Calculated properties

Within LDA, D03 LaMg<sub>3</sub> is found to have a density of states within about 0.2 eV of the Fermi level of 0.552 states/eV per atom.
Mo3Ag [Pm-3m] was studied in WC, where its density of states within about 0.2 eV of the Fermi level equals 0.610 states/eV per atom and its mean Fermi velocity equals 6.284 10⁵ m/s.
Within LDA, IrPdSi<sub>2</sub> [P4/mmm] is found to have a density of states within about 0.2 eV of the Fermi level of 0.638 states/eV per atom and a mean Fermi velocity of 5.027 10⁵ m/s.
Ta [Im-3m] (-0.5% biaxial strain in the (001) plane) was studied in PBE, where its density of states within about 0.2 eV of the Fermi level equals 1.294 states/eV per atom, its mean Fermi velocity equals 6.156 10⁵ m/s, its Drude plasma energy (mean over directions) equals 9.131 eV, its Drude plasma energy (in the basal plane) equals 9.178 eV, its Drude plasma energy (along c) equals 9.036 eV and its resistivity times mean free path, ρλ (mean over directions) equals 4.117 10⁻¹⁶ Ω m². Experimentally, unstrained Ta (Im-3m) has a plasma energy of 6.2 eV and a plasma energy of 7.2 eV (295 K, Drude fit).
Within PBE, Si<sub>3</sub>NbN<sub>4</sub> [Pm-3m] is found to have a density of states within about 0.2 eV of the Fermi level of 0.439 states/eV per atom.
Within PBE, α-titanium is found to have a density of states within about 0.2 eV of the Fermi level of 1.102 states/eV per atom and a mean Fermi velocity of 2.703 10⁵ m/s.
Within PBEsol+SOC, B2 ScRu [Pm-3m] (+1% biaxial strain in the (001) plane, other dimensions held) is found to have a density of states within about 0.2 eV of the Fermi level of 0.940 states/eV per atom and a mean Fermi velocity of 5.042 10⁵ m/s.
Within PBEsol, L11 PtAg [R-3m] is found to have a density of states within about 0.2 eV of the Fermi level of 0.398 states/eV per atom and a mean Fermi velocity of 8.399 10⁵ m/s.
purple plague (AuAl2) [Fm-3m] (at 7.5 GPa) was studied in PBEsol, where its density of states within about 0.2 eV of the Fermi level equals 0.295 states/eV per atom, its mean Fermi velocity equals 10.93 10⁵ m/s, its Drude plasma energy (mean over directions) equals 7.737 eV and its resistivity times mean free path, ρλ (mean over directions) equals 9.812 10⁻¹⁶ Ω m².
Within RPBE, hexagonal tungsten carbide [P-6m2] is found to have a density of states within about 0.2 eV of the Fermi level of 0.144 states/eV per atom, a Drude plasma energy (mean over directions) of 3.055 eV, a Drude plasma energy (in the basal plane) of 3.052 eV, a Drude plasma energy (along c) of 3.061 eV, a resistivity times mean free path, ρλ (mean over directions) of 27.90 10⁻¹⁶ Ω m² and a resistivity times mean free path, ρλ (in the basal plane) of 26.81 10⁻¹⁶ Ω m².
CaTl [Pm-3m] (on the lattice of CaHg) was studied in PBEsol, where its density of states within about 0.2 eV of the Fermi level equals 0.438 states/eV per atom.
Within r2SCAN, rutile PtO2 [P42/mnm] is found to have a density of states within about 0.2 eV of the Fermi level of 0.348 states/eV per atom.
YCd [Pm-3m] was studied in PBEsol, where its density of states within about 0.2 eV of the Fermi level equals 1.151 states/eV per atom, its mean Fermi velocity equals 3.028 10⁵ m/s, its shear modulus (Hill average) equals 30.70 GPa, its Young's modulus (Hill average) equals 79.47 GPa, its elastic constant C11 equals 86.07 GPa and its elastic constant C12 equals 53.61 GPa.
W<sub>3</sub>Ti<sub>2</sub> [I4/mmm] (on the lattice of W3Mo2) was studied in PBEsol, where its density of states within about 0.2 eV of the Fermi level equals 1.137 states/eV per atom, its Drude plasma energy (mean over directions) equals 5.420 eV, its Drude plasma energy (in the basal plane) equals 5.864 eV, its Drude plasma energy (along c) equals 4.401 eV, its resistivity times mean free path, ρλ (mean over directions) equals 7.045 10⁻¹⁶ Ω m² and its resistivity times mean free path, ρλ (in the basal plane) equals 5.893 10⁻¹⁶ Ω m².
Within PBEsol, rock-salt indium phosphide [Fm-3m] is found to have a density of states within about 0.2 eV of the Fermi level of 0.525 states/eV per atom, a shear modulus (Hill average) of 38.86 GPa, a Young's modulus (Hill average) of 101.2 GPa, an elastic constant C11 of 171.3 GPa, an elastic constant C12 of 42.21 GPa and an elastic constant C44 of 27.31 GPa. When InP (F-43m) is measured, the shear modulus is 34 GPa and the Young's modulus is 95 GPa (polycrystal).
Within PBE, TiTaN [P3m1] is found to have a density of states within about 0.2 eV of the Fermi level of 0.274 states/eV per atom and a mean Fermi velocity of 3.777 10⁵ m/s.